- Ge2SiC (space group P3m1): DFT (PBE) length of lattice vector a 3.588 Å, unit cell dimension c 6.072 Å, ρ_calc 4.547 g/cm3, mean NN distance 2.128 Å, d_min(Si–first shell) 2.306 Å, longest Si–X distance (X = first-shell neighbor) 2.430 Å
- Na4TeO5 (space group P-1): DFT (PBE) average volume per atom 13 Å³ per atom [experiment: volume 11.88 Å³/atom (diffraction)]
- CdS (space group P6_3mc): DFT (PBE) ρ_calc 4.588 g/cm3, mean NN distance 2.570 Å, length of lattice vector a 4.199 Å, unit cell dimension c 20.55 Å, average nearest-neighbor distance at the 4-coordinate Cd site 2.570 Å [experiment: CdS (greenockite, P63mc): density 4.8 g/cm³ (specific gravity of mineral)]
- Mg2SSe (space group P3m1), at 2 GPa: mBJ computed electronic band gap 4.4 eV
- Cu3Mg2O5 (space group Imm2): DFT (PBEsol) (remark: doubtful) net spin moment 0.3 μB per atom
- Bi2Te3-type In2Te3 (space group R-3m): PBE+D3(BJ) total DOS at the Fermi energy 0.239 states/eV per atom
- Mg2SiSe6S, sheet: DFT (PBE) (remark: doubtful) E_vac − E_VBM 6.0 eV
- SnS, sheet: DFT (r2SCAN) (remark: doubtful: it relaxed to a cell whose proportions differ from the given one's by over 8%) direction-averaged hole mass m_h (harmonic mean) 0.903 m0
- NiYSb (space group F-43m): MACE-MPA-0 (machine-learned potential) average volume per atom 22 Å³ per atom [experiment: volume 20.96 Å³/atom (diffraction)]
- PtZnSeTe (space group P4/mmm), +1.2% uniaxial strain along [110]: DFT (PBEsol) electronic DOS in a window of about ±0.2 eV centered on the Fermi energy 0.337 states/eV per atom, ⟨v_F⟩ 9.682 10⁵ m/s, energy relative to the unstrained structure 1.644 meV atom⁻¹, stress along the uniaxial loading direction (positive for tension) 2.171 GPa
- TaWS3Se (space group Cm): DFT (LDA) (remark: doubtful: it includes the strain energy of another functional's geometry) E_form -1.1 eV/atom
- In4PAs3 (space group Pmm2), +1.2% biaxial strain in the (001) plane: DFT (PBE) (remark: without LO-TO splitting) maximum zone-center phonon frequency (no LO-TO splitting) 284 cm^-1
- Sn4AgAuPd4 (space group Pm), shear strain of +1.5% between the [100] and [010] directions: DFT (r2SCAN) mean NN distance 2.706 Å, d_min(Sn–first shell) 2.632 Å, longest Sn–X distance (X = first-shell neighbor) 3.023 Å
- Sc2Se2Te (space group R-3m): DFT (LDA) computed electronic band gap 0.9 eV
- Ta2ZrC3 (space group C2/m), under biaxial strain of +1.5% in the (001) plane: revPBE computed electronic band gap 0.0 eV
- Ag3Cu3Sn2 (space group Pmm2), +2% biaxial strain in the (001) plane, other dimensions held: DFT (r2SCAN) mean NN distance 2.774 Å, d_min(Sn–first shell) 2.797 Å, longest Sn–X distance (X = first-shell neighbor) 3.142 Å
- PtS2, sheet: DFT (PBE) E_vac − E_VBM 6.4 eV
- Co2TaNb (space group P4/mmm): DFT (PBEsol) (remark: doubtful: it includes the strain energy of another functional's geometry) E_form -0.1 eV/atom
- Ni3Pt2PdSi6 (space group P4mm): SevenNet-l3i5 (machine-learned potential) second-order elastic constant C11 194.8 GPa, second-order elastic constant C12 205.6 GPa, second-order elastic constant C13 167.8 GPa, second-order elastic constant C33 354.4 GPa, second-order elastic constant C44 54.83 GPa
- HfO2 (space group P42/nmc): PBE+D3(BJ) computed E_g^dir 4.739 eV [experiment: HfO2 (phase not stated): smallest direct gap 5.9 eV]
- GaB5N3Sb3 (space group C2): PBE+D3(BJ) ρ_calc 4.029 g/cm3, mean NN distance 1.701 Å, length of lattice vector a 8.862 Å, lattice parameter b 5.068 Å, unit cell dimension c 9.898 Å, β angle of the conventional unit cell 100.1 deg
- Mo2SeTe3 (space group P3m1), under biaxial strain of -0.75% in the (0001) plane: PBE+D3(BJ) direction-averaged hole mass m_h (harmonic mean) 2.202 m0, energy relative to the unstrained structure 1.511 meV atom⁻¹, average in-plane normal stress (+ tensile, − compressive) -1.329 GPa
- CrVO4-type PVO4 (space group Cmcm), -2.4% uniaxial strain along [100]: DFT (r2SCAN) (remark: not the ground state) net spin moment 0.3 μB per atom
- AlInP2 (space group R3m): DFT (LDA) direction-averaged hole mass m_h (harmonic mean) 0.255 m0